Calculated properties

HSE06 predicts that Cd3Hg2S3Te2 [I-4m2, no. 119] has a unit-cell edge length a of 4.375 angstrom, a c-axis length of 30.64 angstrom, a crystal density of 6.172 g/cm3 and a mean nearest-neighbour (NN) spacing of 2.633 angstrom. PBEsol predicts that TaMn2Ga [P4/mmm, no. 123] (+3.6% (001) biaxial strain) has a unit-cell edge length a of 4.217 angstrom, a c-axis length of 3.027 angstrom, a crystal density of 11.12 g/cm3, a mean nearest-neighbour (NN) spacing of 2.595 angstrom, a shortest Ta nearest-neighbour distance of 2.595 angstrom and a maximum first-shell bond length around tantalum of 3.027 angstrom. r2SCAN predicts that YCu2Si [Cmcm, no. 63] has a unit-cell edge length a of 3.986 angstrom, a lattice parameter b of 10.06 angstrom, a c-axis length of 6.489 angstrom, a crystal density of 6.232 g/cm3 and a mean nearest-neighbour (NN) spacing of 2.563 angstrom. PBEsol gives SmZn5 [P6/mmm] a unit-cell edge length a of 5.300 angstrom, a c-axis length of 4.192 angstrom, a crystal density of 7.771 g/cm3 and a mean nearest-neighbour (NN) spacing of 2.672 angstrom. Measurements on SmZn5 (P6/mmm) find a = 5.357, c = 4.268 Å (diffraction).